DFT results

According to BEEF-vdW, Zn3STe2 (space group Imm2, no. 44) has a mean electron mass of 0.10 electron masses.
According to PBEsol, Ag2ZnTiS3Te (space group Cm, no. 8) has a bulk modulus of 58 GPa.
At the PET-OMat-S (machine-learned potential) level, Zr6GaAl (space group P-6m2) shows an elastic constant C44 of 54.96 GPa, a Poisson's ratio (Hill average) of 0.294, a longitudinal speed of sound in a polycrystal of 4.990 km/s, a transverse speed of sound in a polycrystal of 2.694 km/s and an elastic Debye temperature of 324.6 K.
At the PBEsol level, Sn4SSe2Te (space group P2/m, no. 10) shows a lowest optical phonon at the zone centre (negative if imaginary) of -56.18 cm⁻¹.
At the TPSS level, CaMgTi4O8 (space group Amm2, no. 38) (remark: doubtful: it includes the strain energy of another functional's geometry) shows an energy of mixing from CaTi2O4 and MgTi2O4 in the Cmcm structure of 11.29 meV/atom.
According to N12, CsRbY2O4 (space group P-6m2, no. 187) (at the lattice parameters of CsRbLa2O4) has a mean electronic relative permittivity of 3.760, a long-wavelength refractive index (mean over directions) of 1.939 and a birefringence (extraordinary less ordinary index) of -0.109.
At the HSE06 level, K2Mg2Si2O7 (space group P-31m, no. 162) shows a computed band gap of 6.98 eV.
At the PBEsol level, orthorhombic BaSi2 (space group Pnma) (-3% uniaxial strain along [010], other dimensions held) shows a computed band gap of 0.58 eV. Experiment gives unstrained BaSi2 (Pnma) a band gap of 1.24 eV (diffuse reflectance).
According to r2SCAN, Si2CN4 (space group Aea2, no. 41) has a lowest optical phonon at the zone centre (negative if imaginary) of 98.91 cm⁻¹, a mean electronic relative permittivity of 3.342 and a long-wavelength refractive index (mean over directions) of 1.828.
At the PBEsol level, Ru4RhPt (space group P-6m2) shows a volume of 13.7 Å³ per atom.
At the LDA level, ordered Sn0.25Si0.75 (space group Pmmn, no. 59) ((010) in-plane biaxial strain of -1.5%) shows a lowest optical phonon at the zone centre (negative if imaginary) of 68.73 cm⁻¹.
At the DD-r2SCANH level, Pb5SnTe6 (space group P-3m1) shows a computed smallest direct gap of 1.000 eV.
According to r2SCAN+SOC, HfNb2N (space group P4/nmm, no. 129) ((001) in-plane biaxial strain of +2%) (remark: doubtful: the average over energy may be far from the value at the Fermi level itself, and can even change the other way) has a density of states within about 0.2 eV of the Fermi level of 0.646 states/eV per atom.
At the PBEsol level, Al2B3N5 (space group Imm2, no. 44) ((001) in-plane biaxial strain of +2%) shows a volume of 7.8 Å³ per atom.
According to PBEsol, Sc2MgSe4 (space group R3m) has a bulk modulus of 58 GPa.
According to PBEsol, Sn2Ge3SiN8 (space group R3m, no. 160) has a bulk modulus of 217 GPa.
According to PBEsol, In3AlP3As (space group Cm, no. 8) has a lowest optical phonon at the zone centre (negative if imaginary) of 47.64 cm⁻¹.
According to r2SCAN, AuInSb (space group P3m1, no. 156) has a resistivity times mean free path, ρλ (in the basal plane) of 8.968 10⁻¹⁶ Ω m² and a resistivity times mean free path, ρλ (along c) of 8.875 10⁻¹⁶ Ω m².
At the HSE06 level, Mg4Pt3AuGa2 (space group C2, no. 5) ((001) in-plane biaxial strain of +2%) shows a density of states within about 0.2 eV of the Fermi level of 0.258 states/eV per atom, an energy relative to the unstrained cell of 6.979 meV/atom and a mean in-plane stress, positive in tension of 3.211 GPa.
According to HISS, HgSbS3 (space group Cmc21, no. 36) (at the lattice parameters of InSbS3) has a computed band gap of 0.00 eV.
At the rev-vdW-DF2 level, AuPS2 (space group Pm, no. 6) shows a bulk modulus of 28 GPa.
At the r2SCAN level, TaBiO5 (space group P4/n, no. 85) shows a mean electron mass of 0.49 electron masses.
At the MACE-MPA-0 (machine-learned potential) level, Mg6CdZnTe8 (space group P4/mmm, no. 123) shows a volume of 26.9 Å³ per atom.
At the N12 level, Sr4Zn2SbAsBi2 (space group Cm, no. 8) (remark: doubtful: the gap is so narrow that the bands may be crossed or inverted) shows a computed band gap of 0.03 eV.
At the LDA level, AgGa3 (space group P4/mmm, no. 123) shows a density of states within about 0.2 eV of the Fermi level of 0.365 states/eV per atom and a mean Fermi velocity of 13.19 10⁵ m/s.
At the HSE06 level, Si5C (space group P-6m2, no. 187) (-1% [1-100] uniaxial strain) shows a density of states within about 0.4 eV of the Fermi level of 0.063 states/eV per atom, an energy relative to the unstrained cell of 0.955 meV/atom and a uniaxial stress, positive in tension of -1.862 GPa.
According to DD-r2SCANH, MgO (space group Fm-3m) (+3.6% biaxial strain in the (110) plane) has a computed band gap of 7.60 eV. In the lab, unstrained MgO (rock salt, Fm-3m) shows a band gap of 7.7 eV.
According to r2SCAN, L10 FePt (space group P4/mmm) has a volume of 13.9 Å³ per atom. As measured, FePt (P4/mmm) has a volume of 13.80 Å³/atom (diffraction).
At the PBEsol+DMFT level, L21 NbRu2Al ((001) in-plane biaxial strain of +0.5%) shows a largest lasting moment of a d shell in the paramagnet of 0.000 μB and a largest instantaneous moment of a d shell of 1.650 μB.
According to r2SCAN+SOC, V2BC (space group Amm2, no. 38) has an energy of formation of -0.62 eV per atom.
According to r2SCAN+SOC, CsFeF6 (space group R-3m, no. 166) has a net moment of 0.37 μB per atom.
At the SOGGA level, cubic magnesium peroxide shows a computed smallest direct gap of 4.016 eV. In the lab, MgO2 (Pa-3) shows an optical gap of 4.41 eV (nanostructure, UV-Vis absorption).